Calculated properties

1. Zn11CdS2Se10 [R3], far pair: TM calculated largest spacing between adjacent energy levels near the Fermi level 1.472 eV, calculated ε(lowest unoccupied) − ε(highest occupied) 1.472 eV
2. SnMnNa2Br6 [R3]: DFT-r2SCAN calculated largest spacing between adjacent energy levels near the Fermi level 2.517 eV, calculated ε(lowest unoccupied) − ε(highest occupied) 2.517 eV
3. TeAs2 [P-3m1], Sb incorporated on the As sublattice (site 3 of 3), 1 out of 42: r2SCAN50 (remark: doubtful) calculated largest spacing between adjacent energy levels near the Fermi level 1.289 eV, calculated ε(lowest unoccupied) − ε(highest occupied) 1.289 eV
4. Mg2CuGaSe4 [I-42m], S substituting for Se, 1 in 20: DFT-r2SCAN calculated largest spacing between adjacent energy levels near the Fermi level 1.458 eV, calculated ε(lowest unoccupied) − ε(highest occupied) 1.458 eV
5. PtCs3H5 [P4/mbm]: mTASK calculated largest spacing between adjacent energy levels near the Fermi level 4.796 eV, calculated ε(lowest unoccupied) − ε(highest occupied) 4.796 eV
6. FeSrO2Cl [C2/m]: DFT-HSE06 (remark: not the ground state) calculated largest spacing between adjacent energy levels near the Fermi level 2.784 eV, calculated ε(lowest unoccupied) − ε(highest occupied) 2.784 eV, largest atomic spin magnetic moment 4.037 μ_B
7. NaH3PNO3 [P6_3], Sr incorporated on the Na sublattice, 1 out of 6: DFT-HSE06 (remark: doubtful: the cell isn't fully relaxed) calculated largest spacing between adjacent energy levels near the Fermi level 6.484 eV, calculated ε(lowest unoccupied) − ε(highest occupied) 0.000 eV
8. Al6P3As2Sb [Cm], neutral As-on-P antisite defect (site 1 of 3), 36-site supercell: DD-RSH-CAM calculated largest spacing between adjacent energy levels near the Fermi level 1.597 eV, calculated ε(lowest unoccupied) − ε(highest occupied) 1.597 eV
9. Ga4Al3As4Sb3 [P1], C substituting for As (site 3 of 4), 1 in 8: DFT-HSE06 calculated largest spacing between adjacent energy levels near the Fermi level 0.738 eV, calculated ε(lowest unoccupied) − ε(highest occupied) 0.000 eV
10. MoW3Se3Te5 [Cm], neutral vacancy on the Te sublattice (site 2 of 5), 24-site supercell: r2SCAN0 calculated largest spacing between adjacent energy levels near the Fermi level 1.404 eV, calculated ε(lowest unoccupied) − ε(highest occupied) 1.404 eV
11. SnZn4GeO8 [C2/m], neutral vacancy on the O sublattice (next to 1 Ge and 3 Zn), 28-site supercell: TPSSh calculated largest spacing between adjacent energy levels near the Fermi level 1.822 eV, calculated ε(lowest unoccupied) − ε(highest occupied) 1.822 eV
12. AuRbI4O12 [C2]: DFT-HSE06 calculated largest spacing between adjacent energy levels near the Fermi level 3.808 eV, calculated ε(lowest unoccupied) − ε(highest occupied) 3.808 eV [measured: band gap 2.5 eV]
13. Sr4IrO6 [R-3c], Ag substituting for Ir, 1 in 4: r2SCAN+rVV10 calculated largest spacing between adjacent energy levels near the Fermi level 2.485 eV, calculated ε(lowest unoccupied) − ε(highest occupied) 0.000 eV
14. Al4GaP2Sb3 [Cm], Se incorporated on the Sb sublattice (next to 2 Al and 2 Ga), 1 out of 9: DFT-HSE06 calculated largest spacing between adjacent energy levels near the Fermi level 1.123 eV, calculated ε(lowest unoccupied) − ε(highest occupied) 0.000 eV
15. Rb2Sb2SSe3 [P1], Cl incorporated on the Se sublattice (site 2 of 3), 1 out of 12: DFT-PBEsol (remark: doubtful) calculated largest spacing between adjacent energy levels near the Fermi level 0.550 eV
16. Mn2CaI6 [P-31m], Se incorporated on the I sublattice, 1 out of 18: r2SCAN+rVV10 calculated largest spacing between adjacent energy levels near the Fermi level 1.903 eV, calculated ε(lowest unoccupied) − ε(highest occupied) 0.000 eV
17. HCuTlSO5 [P2_1/m], neutral vacancy on the O sublattice (site 1 of 4), 36-site supercell: DFT-HSE06 (remark: doubtful: the run may have ended in a false, metastable or unconverged electronic or spin state) calculated largest spacing between adjacent energy levels near the Fermi level 1.893 eV, calculated ε(lowest unoccupied) − ε(highest occupied) 1.893 eV
18. CdS [Cm]: DFT-PBEsol calculated largest spacing between adjacent energy levels near the Fermi level 1.036 eV, calculated ε(lowest unoccupied) − ε(highest occupied) 1.036 eV [measured: CdS (P63mc): band gap 2.4 eV (295 K)]
19. InRh2Nb2Sb [I-42d]: MN12-SX calculated largest spacing between adjacent energy levels near the Fermi level 1.033 eV, calculated ε(lowest unoccupied) − ε(highest occupied) 1.033 eV
20. SiGe [P-4m2], C incorporated on the Ge sublattice (next to 2 Ge and 2 Si), 1 out of 32: DFT-PBEsol calculated largest spacing between adjacent energy levels near the Fermi level 0.291 eV, calculated ε(lowest unoccupied) − ε(highest occupied) 0.291 eV [measured: Si0.5Ge0.5 (alloy, amorphous): optical gap 1.43 eV (film, hydrogenated a-Si,Ge:H, about 50 at.% Ge, magnetron sputtered, Tauc plot)]
21. CsPbAs [Cm]: r2SCAN+rVV10 calculated largest spacing between adjacent energy levels near the Fermi level 0.643 eV, calculated ε(lowest unoccupied) − ε(highest occupied) 0.643 eV
22. CaSr2SbBr3 [P4/mmm], neutral Ca-on-Sr antisite defect, 28-site supercell: DD-RSH-CAM calculated largest spacing between adjacent energy levels near the Fermi level 2.923 eV, calculated ε(lowest unoccupied) − ε(highest occupied) 2.923 eV
23. perovskite SnSrO3 [Pnma]: DFT (LDA) calculated largest spacing between adjacent energy levels near the Fermi level 1.945 eV, calculated ε(lowest unoccupied) − ε(highest occupied) 1.945 eV [measured: optical gap 3.88 eV (orthorhombic, powder, UV-Vis reflectance)]
24. SnCsSb [P6_3mc], Si incorporated on the Sb sublattice, 1 out of 8: PBE0 (remark: doubtful) calculated largest spacing between adjacent energy levels near the Fermi level 0.316 eV, calculated ε(lowest unoccupied) − ε(highest occupied) 0.316 eV